wolframite-type scandium niobate (P2/c, no. 13), constrained to the YNbO4 lattice | DFT (PBEsol) | theoretical band gap: 3.1 eV; vs measured: unstrained ScNbO4 (monoclinic wolframite-type, P2/c): band gap 4.8 eV (powder, UV-vis diffuse reflectance)
zincblende tantalum carbide | DFT (PBE) (remark: doubtful: it includes the strain energy of another functional's geometry) | energy relative to the rocksalt structure: 524.0 meV/atom
orthorhombic titanium vanadium silicide TiVSi4 (F222, no. 22), at p = 1.5 GPa | DFT (PBE) | longest distance from Ti to its first shell of neighbours: 2.744 Å | change in volume: -0.950 %
rhombohedral ordered Sn0.5Ge0.5 (R-3m, no. 166), biaxially strained by +3% in the (0001) plane, cell otherwise fixed | DFT (PBE) | density of states within about 0.2 eV of the Fermi level: 0.191 states/eV per atom | mean Fermi velocity: 4.894 10⁵ m/s
hexagonal manganese bismuth (P6_3/mmc, no. 194), biaxially strained by -1.5% in the (11-20) plane | DFT-LDA | volume: 20 Å³/atom
hexagonal hafnium aluminum nitride Hf4AlN3 (P6_3/mmc, no. 194), biaxially strained by +1.5% in the (0001) plane | DFT (PBE) | lattice constant a: 3.244 Å | lattice constant c: 24.55 Å | density: 11.62 g/cm³ | mean distance to the nearest neighbour: 2.346 Å | shortest distance from Al to its first shell of neighbours: 2.949 Å | longest distance from Al to its first shell of neighbours: 3.244 Å
rhombohedral GeSnSSe (R3m, no. 160), biaxially strained by +1% in the (0001) plane | DFT-LDA | volume: 23 Å³/atom
orthorhombic In2NAs (Pmn2_1, no. 31) | PW91 | theoretical band gap: 0.0 eV
tetragonal ordered In0.8Ga0.2P (I-4m2, no. 119) | DFT (PBE) | density: 4.492 g/cm³ | mean distance to the nearest neighbour: 2.529 Å | lattice constant a: 4.147 Å | lattice constant c: 29.41 Å | mean distance from the P site to its 4 nearest neighbours: 2.543 Å
tetragonal lead zirconium titanium oxide Pb3ZrTi2O9 (P4mm, no. 99), biaxially strained by +1.5% in the (001) plane | DFT (PBEsol) | volume: 13 Å³/atom
monoclinic strontium calcium aluminum silicide SrCaAl4Si4 (P2/m, no. 10), biaxially strained by -3% in the (001) plane | DFT (PBEsol) (remark: doubtful) | density of states within about 0.2 eV of the Fermi level: 0.111 states/eV per atom
orthorhombic ordered Cd0.5Zn0.5S (Ima2, no. 46), biaxially strained by -1.5% in the (100) plane | PET-OMat-S+D3(BJ) (machine-learned potential) | volume: 22 Å³/atom
MgZn3O4 (Pmm2), -0.8% uniaxial strain along [100] | DFT (PBE) | volume: 12 Å³/atom
trigonal C5Si (P3m1, no. 156), biaxially strained by -0.75% in the (0001) plane | Tersoff (force field) (remark: doubtful: it relaxed to a cell whose proportions differ from the given one's by over 8%) | volume: 8 Å³/atom
C14 ScFe2 (P63/mmc), -3% biaxial strain in the (10-10) plane | DFT (PBEsol) | volume: 13 Å³/atom; vs measured: unstrained ScFe2 (Fd-3m): volume 14.53 Å³/atom (diffraction)
NaCl-type tin selenide | PET-MAD-S 1.6 (machine-learned potential) | volume: 27 Å³/atom; vs measured: volume 27.27 Å³/atom (diffraction)
monoclinic strontium hafnium zirconium oxide Sr2HfZrO6 (C2/m, no. 12) | DFT (r2SCAN) | mean electron mass: 0.62 m_e
orthorhombic Pb2OFCl (Cmme, no. 67), biaxially strained by +2.4% in the (001) plane | r2SCAN0 | theoretical smallest direct gap: 4.851 eV
Ba2YTi3O8 (P4/mmm), +1.5% shear strain between [001] and [100] | DFT (PBE) | mean distance to the nearest neighbour: 2.135 Å | shortest distance from Ti to its first shell of neighbours: 1.962 Å | longest distance from Ti to its first shell of neighbours: 2.109 Å
CdSnO2 (I4mm) | PBE+D3(BJ) | energy of formation: -1.2 eV/atom
NiHgAl4 (R-3m), -2% biaxial strain in the (0001) plane | DFT (PBEsol) | strain normal to the (0001) plane: 2.176 %
tetragonal intermetallic Fe2IrNi (P4/mmm, no. 123) | DFT (PBE) | volume: 13 Å³/atom
monoclinic magnesium chromium iron oxide Mg2Cr3FeO8 (C2/m, no. 12) | PBE+U | lattice constant a: 10.36 Å | lattice constant b: 6.017 Å | lattice constant c: 6.005 Å | β of the conventional cell: 125.3 °
orthorhombic hafnium tin oxide HfSn3O8 (Cmmm, no. 65), at p = 4.5 GPa | DFT (PBEsol) | theoretical smallest direct gap: 1.181 eV
tetragonal Zr3Si5C8 (P-4, no. 81), biaxially strained by +1.5% in the (100) plane | DFT (PBE) | theoretical smallest direct gap: 0.367 eV
cubic barium zirconium tin oxide Ba2ZrSnO6 (Fm-3m, no. 225) | DFT (PBEsol) | mean electronic relative permittivity: 4.649 | long-wavelength refractive index (mean over directions): 2.156 | birefringence (extraordinary less ordinary index): 0.000
orthorhombic intermetallic Pt10Zn3Sn3 (Amm2, no. 38), biaxially strained by -1.2% in the (100) plane | DFT (PBEsol) (remark: doubtful: the average over energy may be far from the value at the Fermi level itself, and can even change the other way) | density of states within about 0.4 eV of the Fermi level: 0.310 states/eV per atom
monoclinic Cd7SeSTe5 (Cm, no. 8), constrained to the Hg7SeSTe5 lattice | SCAN | mean electron mass: 0.08 m_e
trigonal Cd2Zn6S5Se3 (P3m1, no. 156), biaxially strained by +1.5% in the (11-20) plane | DFT (PBEsol) | volume: 22 Å³/atom
tetragonal TiNb5CN5 (P4mm, no. 99) | DFT (PBEsol) | density of states within about 0.4 eV of the Fermi level: 0.473 states/eV per atom
MgSn2Zn5Te8 (P3m1) | DFT (PBEsol) | theoretical band gap: 0.6 eV
SbTiNbO6 (P-1), -1% biaxial strain in the (001) plane | DFT (r2SCAN) | lattice constant a: 4.800 Å | lattice constant b: 5.456 Å | lattice constant c: 8.686 Å | density: 5.449 g/cm³ | mean distance to the nearest neighbour: 1.903 Å | shortest distance from Ti to its first shell of neighbours: 1.797 Å